trigonal Ge2 Si1 Zr1 (P3m1, #156) by PET-OMat-S (machine-learned potential) (remark: without LO-TO splitting) => highest zone-center phonon frequency 374 cm⁻¹
Cu5Al3 (P-6m2) by SevenNet-l3i5 (machine-learned potential) (remark: without LO-TO splitting) => highest zone-center phonon frequency 372 cm⁻¹
alpha-diplatinum silicide by PET-MAD-S 1.6 (machine-learned potential) (remark: doubtful; without LO-TO splitting) => highest zone-center phonon frequency 322 cm⁻¹
Mg2CdZnS4 (I-42m), +2.4% biaxial strain in the (001) plane, other dimensions held by PBE (remark: without LO-TO splitting) => highest zone-center phonon frequency 306 cm⁻¹
tetragonal Cu2 Li1 Na1 Se2 (P4mm, #99), +3% uniaxial strain along [001], other dimensions held by PBEsol (remark: without LO-TO splitting) => highest zone-center phonon frequency 224 cm⁻¹
Nb2CuAl (Pmmm), -1% biaxial strain in the (001) plane by r2SCAN (remark: without LO-TO splitting) => highest zone-center phonon frequency 357 cm⁻¹
monoclinic MgSiO3 (magnesium metasilicate) (C2/m, #12), +3% biaxial strain in the (100) plane, other dimensions held by LDA (remark: without LO-TO splitting) => highest zone-center phonon frequency 991 cm⁻¹ [experiment: unstrained MgSiO3 (R-3): highest zone-centre phonon 802 cm⁻¹ (powder, 293 K, Raman spectroscopy)]
rock-salt NbC (Fm-3m), +2.25% biaxial strain in the (001) plane, other dimensions held by PET-OMat-S (machine-learned potential) (remark: without LO-TO splitting) => highest zone-center phonon frequency 481 cm⁻¹ [experiment: unstrained NbC (Fm-3m): zone-centre TO phonon 17 THz (zone-centre optical mode, TO and LO not distinguished)]
LuScSi2O7 (C2) by MACE-MPA-0 (machine-learned potential) (remark: without LO-TO splitting) => highest zone-center phonon frequency 1064 cm⁻¹
tetragonal Al2 Cu1 (P4/mmm, #123) by r2SCAN (remark: without LO-TO splitting) => highest zone-center phonon frequency 355 cm⁻¹
trigonal Al1 B1 Ga4 N6 (P3m1, #156) by PET-OMat-S (machine-learned potential) (remark: without LO-TO splitting) => highest zone-center phonon frequency 1098 cm⁻¹
trigonal Co1 Fe1 Ni1 (P3m1, #156) by PET-OMat-S (machine-learned potential) (remark: without LO-TO splitting) => highest zone-center phonon frequency 269 cm⁻¹
cubic Fe1 Pd3 (Pm-3m, #221), on the lattice of Ni3Fe by MACE-MPA-0 (machine-learned potential) (remark: without LO-TO splitting) => highest zone-center phonon frequency 377 cm⁻¹
TlScF4 (P4/mmm), +3% uniaxial strain along [001], other dimensions held by PBEsol (remark: without LO-TO splitting) => highest zone-center phonon frequency 512 cm⁻¹
La2RuAlO6 (P4/mmm) by PET-OMat-S (machine-learned potential) (remark: without LO-TO splitting) => highest zone-center phonon frequency 725 cm⁻¹
HfSiO4 (I41/amd), +3.38% shear strain between [100] and [001] by PBE (remark: without LO-TO splitting) => highest zone-center phonon frequency 982 cm⁻¹ [experiment: unstrained HfSiO4 (I41/amd): highest zone-centre phonon 1018 cm⁻¹ (Raman spectroscopy)]
rhombohedral Mo1 S1 Te1 (R3m, #160) by optB88-vdW (remark: without LO-TO splitting) => highest zone-center phonon frequency 396 cm⁻¹
hexagonal Mo1 S4 W1 (P-6m2, #187), +0.5% biaxial strain in the (0001) plane by PET-OMat-S+D3(BJ) (machine-learned potential) (remark: without LO-TO splitting) => highest zone-center phonon frequency 458 cm⁻¹
tetragonal Ba1 Ca1 O6 Ti2 (P4mm, #99) by PW91 (remark: without LO-TO splitting) => highest zone-center phonon frequency 751 cm⁻¹
tetragonal N2 Sc1 Y1 (P4/mmm, #123) by PET-MAD-S 1.6 (machine-learned potential) (remark: without LO-TO splitting) => highest zone-center phonon frequency 514 cm⁻¹
TiCrCN (R3m) by PBEsol (remark: not the ground state; without LO-TO splitting) => highest zone-center phonon frequency 695 cm⁻¹
hexagonal Al1 Ga1 In2 O6 (P-6m2, #187) by PBE+D3(BJ)-ATM (remark: without LO-TO splitting) => highest zone-center phonon frequency 710 cm⁻¹
4H-gold by EAM (force field) (remark: without LO-TO splitting) => highest zone-center phonon frequency 119 cm⁻¹
tetragonal Ge1 Sb2 Se4 (I-4m2, #119) by MACE-MPA-0 (machine-learned potential) (remark: without LO-TO splitting) => highest zone-center phonon frequency 142 cm⁻¹